Compound, Space group, System, Method, Remark, Result, experiment
MoSeTe, -, "freestanding sheet, +1% biaxial strain in its plane", LAK, doubtful, ionization energy 5.73 eV, -
ZrSnSi2O8, Immm, -3% biaxial strain in the (001) plane, DFT-PBEsol, -, longest Zr–neighbour distance in the first coordination sphere 2.099 Å; (001) out-of-plane strain 0.616 %, -
lead titanate, Amm2, on the lattice of BaTiO3, DFT-PBEsol, without LO-TO splitting, ω_max(Γ) 569 cm-1, "unstrained PbTiO3 (tetragonal perovskite, P4mm): highest zone-centre phonon = 626.8 cm⁻¹ (ceramic, 300 K, unpolarised Raman)"
La3FeAl2O9, P4/mmm, -, SCAN, doubtful: it includes the strain energy of another functional's geometry, ΔEf -3.38 eV/atom, -